Computed values

With LDA, we obtain for cubic Mn4N (manganese nitride) (space group Pm-3m, No. 221) a volume of 9.7 Å³ per atom. Experimentally, it has a volume of 11.57 Å³/atom (diffraction).
With HISS, we obtain for tetragonal intermetallic LuMn2Sn2 (space group I4/mmm, No. 139) (biaxial ε∥ = -1.5%, (100) plane) (remark: not the ground state) a volume of 23.0 Å³ per atom.
With PET-MAD-S 1.6 (machine-learned potential), we obtain for orthorhombic intermetallic La3Cu (space group Pnma, No. 62) (biaxial ε∥ = +1.5%, (001) plane) a volume of 30.8 Å³ per atom.
Calculations on orthorhombic Ba2SrCaP2O (space group Cmcm, No. 63) with PBEsol yield a volume of 26.3 Å³ per atom.
Calculations on orthorhombic CuAlSSe (space group I2_12_12_1, No. 24) with r2SCAN yield a volume of 19.9 Å³ per atom.
Calculations on rhombohedral intermetallic Ti7Mo6 (space group R-3m, No. 166) (biaxial ε∥ = -0.75%, (0001) plane) with r2SCAN yield a volume of 16.6 Å³ per atom.
Calculations on rhombohedral intermetallic Ag3Au3Sn2 (space group R3m, No. 160) with PBEsol yield a volume of 18.6 Å³ per atom.
With PET-MAD-S 1.6+D3(BJ) (machine-learned potential), we obtain for GeC (space group P3m1) (at 2 GPa) a volume of 11.7 Å³ per atom.